{"compound": "Al4SeS3", "space_group": "Pm", "method": "SevenNet-l3i5 (machine-learned potential)", "remark": "doubtful: it relaxed to a cell whose proportions differ from the given one's by over 8%", "bulk elastic modulus [GPa]": 38}
{"compound": "Pd", "experiment": "bulk modulus = 193 GPa (compressibility)", "method": "MACE-MPA-0 (machine-learned potential)", "bulk elastic modulus [GPa]": 141}
{"compound": "RuGa₃C₄", "space_group": "Immm", "method": "MACE-MPA-0 (machine-learned potential)", "bulk elastic modulus [GPa]": 110}
{"compound": "α-Cr", "experiment": "bulk modulus = 160.2 GPa", "method": "MEAM (force field)", "bulk elastic modulus [GPa]": 191}
{"compound": "LiScF₄", "space_group": "R3̄m", "method": "PET-MAD-S 1.6+D3(BJ) (machine-learned potential)", "bulk elastic modulus [GPa]": 72}
{"compound": "Cd₃MgS₃Se", "space_group": "R3m", "method": "PET-OMat-S (machine-learned potential)", "bulk elastic modulus [GPa]": 51}
{"compound": "MnCaSbBr", "space_group": "Pmm2", "method": "MACE-MPA-0 (machine-learned potential)", "remark": "not the ground state", "bulk elastic modulus [GPa]": 35}
{"compound": "B2 AgMg", "space_group": "Pm3̄m", "experiment": "bulk modulus = 66 GPa", "method": "PBEsol", "bulk elastic modulus [GPa]": 72}
{"compound": "S", "space_group": "P3₁21", "experiment": "S (amorphous, glassy): bulk modulus = 7.9 GPa (273 K)", "method": "PBEsol", "bulk elastic modulus [GPa]": 12}
{"compound": "Cs2Pb2ClBr5", "space_group": "Fmm2", "method": "SevenNet-l3i5 (machine-learned potential)", "bulk elastic modulus [GPa]": 17}
{"compound": "cubic BP", "experiment": "bulk modulus = 173 GPa (zinc blende, elastic measurements)", "method": "GFN1-xTB (tight binding)", "bulk elastic modulus [GPa]": 163}
{"compound": "SiGe", "space_group": "R3̄m", "method": "LDA", "bulk elastic modulus [GPa]": 85}
{"compound": "GeBi2Se2Te2", "space_group": "R3m", "method": "PET-MAD-S 1.6 (machine-learned potential)", "bulk elastic modulus [GPa]": 36}
{"compound": "AlGaInP₃", "space_group": "Imm2", "method": "GFN1-xTB (tight binding)", "bulk elastic modulus [GPa]": 72}
{"compound": "Hf₂SiGeO₈", "space_group": "Imm2", "method": "SevenNet-0+D3(BJ) (machine-learned potential)", "bulk elastic modulus [GPa]": 212}
{"compound": "FeCo3PtNi3", "space_group": "P-4m2", "method": "EAM (force field)", "bulk elastic modulus [GPa]": 179}